With PBE, we obtain for SrTiO3 (STO) in R3m (same cell size and shape as BaTiO3) a mean electron effective mass of 2.55 electron masses. As measured, SrTiO3 (Pm-3m) has an electron mass of 1.5 mₑ (a cyclotron mass, at a low temperature, by quantum oscillations, on electron-doped single crystals).